First-principles data

Crystal & Symmetry & Functional & Remark & Calculated direct band gap [eV] & observed \\
\hline
As$_{4}$Fe & C2/c, no. 15 & PBE0 & doubtful: the step to a band edge, which was taken from another method's bands, may not hold here & 2.462 & - \\
1T-HfSe2 & P-3m1 & GW (G₀W₀@LDA) & - & 1.945 & smallest direct gap 2.02 eV (1T, reflectivity) \\